We ran HSE06 on BaCu2SnSe3S (P1) and found that its theoretical minimum direct band gap is 1.75 eV, its theoretical electronic band gap Eg with SOC included is 1.73 eV and its theoretical minimum direct band gap with spin-orbit coupling is 1.73 eV. Experiment gives BaCu2SnSe3S (P31) a band gap of 1.55 eV.
When Ag4Zn15Al (P4/mmm) is calculated with r2SCAN, the unscreened Drude plasma energy is 8.06 eV, the smallest principal Drude plasma energy ħω_p is 7.04 eV, the lowest plasmon energy ħω_pl is 11.40 eV, the plasmonic figure of merit −ε′/ε″ at 633 nm is 2.3, the solar absorptance of an opaque sample is 13 % and the light transmittance τv of a 10 nm layer is 21 %.
When chalcopyrite GaAlN2 is calculated with r2SCAN, the compression modulus is 203 GPa.
We ran r2SCAN on Sc2Mg2Ir4B (I4/mmm) and found that its interband part of Im ε(ω) at a photon energy of 0.5 eV is 18, its interband part of Im ε(ω) at a photon energy of 0.75 eV is 19, its interband part of Im ε(ω) at a photon energy of 1 eV is 32, its interband part of Im ε(ω) at a photon energy of 1.25 eV is 39, its interband part of Im ε(ω) at a photon energy of 1.5 eV is 28 and its interband part of Im ε(ω) at a photon energy of 2 eV is 21.
When RaTi(AsO4)2 (C2/m) is calculated with r2SCAN, the electron effective mass m* is 1.70 m_0.
When CsKS (Pnma) is calculated with HSE06, the theoretical energy gap is 3.59 eV.
We ran r2SCAN on Na3Er2TmO6 (C2/m) and found that its energy separation ΔE to the next valence band is 0.00 eV.
When BaPt2Ga (R-3m) is calculated with r2SCAN, the spectral reflectance R(λ) at 450 nm is 42 %, the spectral reflectance R(λ) at 550 nm is 51 %, the spectral reflectance R(λ) at 633 nm is 54 % and the spectral reflectance R(λ) at 650 nm is 56 %.
We ran r2SCAN on BaMg2Ni (Cmcm) and found that its unscreened Drude plasma energy is 3.59 eV, its smallest principal Drude plasma energy ħω_p is 2.85 eV, its lowest plasmon energy ħω_pl is 9.13 eV, its plasmonic figure of merit −ε′/ε″ at 633 nm is 0.34, its solar absorptance of an opaque sample is 38 % and its light transmittance τv of a 10 nm layer is 30 %.
When Zn3GaRhO6 (R3m) is calculated with HSE06, the theoretical minimum direct band gap is 2.33 eV and the theoretical electronic band gap Eg with SOC included is 2.31 eV.
We ran r2SCAN on NiPtGa (P6_3/mmc) and found that its theoretical energy gap is 0.00 eV.
When Y2Au3Si (Pmm2) is calculated with r2SCAN, the density of states at the Fermi level with spin-orbit coupling is 0.39 per eV per atom.
When Ag2PdO2 (C2/m) is calculated with r2SCAN, the hull distance is 49 meV per atom, the cohesive energy per atom is 3.41 eV/atom and the ρ is 8.68 g/cm^3.
When Tl2InPaS4 (P2/m) is calculated with r²SCAN+rVV10, the Vzz at the In nucleus is 2.32 ×10²¹ V/m², the EFG asymmetry (In) is 0.95, the In quadrupolar coupling constant CQ (absolute value) is 43.4 MHz and the highest pure quadrupole resonance frequency of indium is 6.67 MHz.
We ran r²SCAN+rVV10 on Cs3ZnCl5 (I4/mcm) and found that its average volume per atom is 33.1 Å^3/atom. Experimentally, it has a volume of 34.39 Å³/atom (292 K, diffraction).
We ran r²SCAN+rVV10 on the 121Sb Mössbauer spectrum of La4Sb2AsTe (P2/m) and found that its mean IS (vs. InSb) is 1.11 mm/s.
We ran r2SCAN on Ca2Ni3IrAs4 (P-4m2) and found that its Ni 3d electron count per atom (filled states) is 8.9, its occupied Ni 3d band center relative to the Fermi level is -2.26 eV, its Ir 5d electron count per atom (filled states) is 8.1, its occupied Ir 5d band center relative to the Fermi level is -3.16 eV, its As 4s electron count per atom (filled states) is 1.7 and its occupied As 4s band center relative to the Fermi level is -11.89 eV.
When BiGa2OF7 (Imm2) is calculated with r²SCAN shifted to the HSE06 gap+SOC, the refractive index along the a axis at 589 nm is 1.63, the refractive index nb at 589 nm is 1.64 and the refractive index along the c axis at 589 nm is 1.67.
When LaPdGa11 (C2/m) is calculated with r2SCAN, the energy width ΔE of the hyperbolic window is 0.00 eV and the mean imaginary dielectric constant ε₂ due to interband transitions at wavelengths of 800 to 2500 nm is 95.
We ran r2SCAN on La6Pd2Au (Immm) and found that its DOS at EF is 0.93 per eV per atom.
When RhPtAl (Pnma) is calculated with r2SCAN, the average volume per atom is 14.0 Å^3/atom.
When C32H16F12N6O4S8Zn (P-1) is calculated with r²SCAN+rVV10, the N 2p electron count per atom (filled states) is 3.3, the normalized first moment of the occupied N 2p projected density of states about the VBM is -5.13 eV, the H 1s electron count per atom (filled states) is 0.6, the normalized first moment of the occupied H 1s projected density of states about the VBM is -7.66 eV, the S 3p electron count per atom (filled states) is 3.8 and the normalized first moment of the occupied S 3p projected density of states about the VBM is -4.76 eV.
We ran r2SCAN on AgCrSe2 (P63/mmc) and found that its elastic stiffness C11 is 88.1 GPa, its elastic stiffness C12 is 28.2 GPa, its elastic stiffness C13 is 42.1 GPa, its elastic stiffness C33 is 216 GPa and its elastic stiffness C44 is 2.6 GPa.
When Ag5PTe2S4 (Amm2) is calculated with r2SCAN, the average volume per atom is 23.1 Å^3/atom.